- Ta$_{6}$NiPt$_{3}$ (Amm2), -1.5% isotropic strain within the (100) plane: r2SCAN meta-GGA density of states N(E) averaged over approximately E$_{F}$ ± 0.2 eV 0.732 states/eV per atom, strain-induced change in total energy 9.496 meV/atom, mean in-plane stress σ$_{∥}$ (positive = tensile) -6.583 GPa
- SnSSe (I212121), on the lattice of GeSSe: DFT-LDA (remark: doubtful: it relaxed to a cell whose proportions differ from the given one's by over 8%) calculated band gap 0.9 eV [lab value: SnSSe (alloy, P-3m1): band gap 1.59 eV (nanostructure, diffuse reflectance)]